r2SCAN predicts that CaY3Co4C4 (space group P-42m, No. 111) has a max. atomic moment of 1.45 Bohr magnetons, a volume magnetization μ_0M of 0.00 T, an absolute value of the spin polarization at E_F of 0.00 % and an energetic preference for ferromagnetism over the lowest-lying alternative ordering of -66 meV per magnetic atom. r²SCAN+rVV10 predicts that CaV2O6 (calcium metavanadate) (space group C2/m, No. 12) has a bulk elastic modulus of 36 GPa. Experiment gives it a bulk modulus of 49.1 GPa (powder, high-pressure synchrotron X-ray diffraction). AFQMC on cohesion (with the RPA's size correction) predicts that ZnBe3O4 (space group I-42m, No. 121) has an auxiliary-field QMC cohesive energy E_coh of 5.50 eV per atom and a correlation fraction of the cohesive energy (E_coh^corr/E_coh) of 27 %. r2SCAN gives CuRuO3 (space group P21/c) a volume of 10.6 Å^3/atom.